First-principles data

We ran r²SCAN+rVV10 on Nb2WReS8 (niobium tungsten rhenium sulfide) in #25 and found that its bulk modulus is 57 GPa. When Ti2Ag3 in I4/mmm is calculated with GGA-PBEsol, the heat of formation is 0.06 eV per atom. When Ca2LaPt2PdCd3 in #38 is calculated with optPBE-vdW, the heat of formation is -0.80 eV per atom. We ran r²SCAN on Nb2V2C3N in #166 and found that its volumetric mass density is 7.008 g/cc, its average nearest-neighbor distance is 2.126 Å, its cell length a is 3.044 Å, its cell parameter along the c axis is 29.91 Å and its average of the 6 shortest interatomic distances from the Nb site is 2.207 Å. When PbSe (lead selenide) in #160 is calculated with revTPSS, the V/N is 34.7 Å^3/atom. Experiment gives PbSe (Fm-3m) a volume of 28.67 Å³/atom (298 K, diffraction). We ran GGA-PBEsol on HgO in P63mc and found that its reflectivity at 589 nm is 25.49 %, its refractive index at 589 nm is 2.561 and its extinction coefficient k at 589 nm is 1.034. Experiment gives HgO (yellow, Pnma) a refractive index of 2.37. We ran MACE-MPA-0 (machine-learned potential) on intermetallic VNb2Mn3 in #139 (remark: without LO-TO splitting) and found that its highest Γ-point phonon frequency is 294 cm⁻¹. When NaYSSe in R3m is calculated with PBE0, the V/N is 24.0 Å^3/atom. When intermetallic Ag5In3 in #12 is calculated with r²SCAN (remark: doubtful: the cells may differ in a second way, such as a distortion that only some of them made, so their differences needn't come from the stated change), the volumetric mass density is 9.417 g/cc, the average nearest-neighbor distance is 2.901 Å, the cell length a is 9.712 Å, the lattice constant b is 3.331 Å, the cell parameter along the c axis is 9.914 Å and the lattice parameter β (conventional cell) is 103.6 °. When Ag7Pb in Fm-3m is calculated with HSE (remark: without LO-TO splitting), the highest Γ-point phonon frequency is 147 cm⁻¹. When SnMgS2 in R-3m (at 1.5 GPa) is calculated with r²SCAN, the V/N is 20.8 Å^3/atom. When intermetallic MnNi14Sn in #123 is calculated with HSE (remark: doubtful: it includes the strain energy of another functional's geometry), the heat of formation is -0.11 eV per atom.